{"compound": "LiIrAl2", "space_group": "Fm-3m", "method": "DFT (LDA)", "heat of formation [eV atom⁻¹]": -0.73}
{"compound": "Mg3Sb2", "space_group": "P-3m1", "system": "P = 3 GPa", "method": "PET-OMAD-S (machine-learned potential)", "volume [A^3/atom]": 24.2, "experiment": "Mg3Sb2 (P-3m1) at ambient pressure: volume 26.18 Å³/atom (diffraction)"}
{"compound": "TiTaCo6", "space_group": "P-6m2", "method": "SevenNet-l3i5 (machine-learned potential)", "polycrystalline shear modulus in the Voigt-Reuss-Hill approximation [GPa]": 56.41, "isotropic Young's modulus in the Voigt–Reuss–Hill (VRH) scheme [GPa]": 155.8, "elastic stiffness c11 [GPa]": 292.5, "elastic stiffness c12 [GPa]": 193.7, "elastic stiffness c13 [GPa]": 164.4, "elastic stiffness c33 [GPa]": 329.8}
{"compound": "alpha-LiAlO2", "space_group": "R-3m", "method": "PBE+D3", "volume [A^3/atom]": 8.0, "experiment": "LiAlO2 (P41212): volume 10.43 Å³/atom (345 K, diffraction)"}
{"compound": "NbP", "space_group": "Cmcm", "method": "DFT (PBEsol)", "heat of formation [eV atom⁻¹]": -0.88}
{"compound": "fluorite-type H2Lu", "system": "+1.5% (001) biaxial strain", "method": "vdW-DF-cx", "remark": "without LO-TO splitting", "ω_max(Γ) [1/cm]": 1214, "experiment": "unstrained H2Lu (Fm-3m): highest zone-centre phonon 1200 cm⁻¹ (powder, Raman spectroscopy)"}
{"compound": "AgAu2Sn", "space_group": "P-6m2", "method": "vdW-DF-cx", "volume [A^3/atom]": 21.3}
{"compound": "CuAu-ordered GaInSb2", "method": "DFT (PBEsol)", "frequency of the highest optical mode at Γ in the computed cell [1/cm]": 200.1, "ΔH_mix relative to GaSb (F-43m) and InSb (F-43m) [meV atom⁻¹]": 15.05}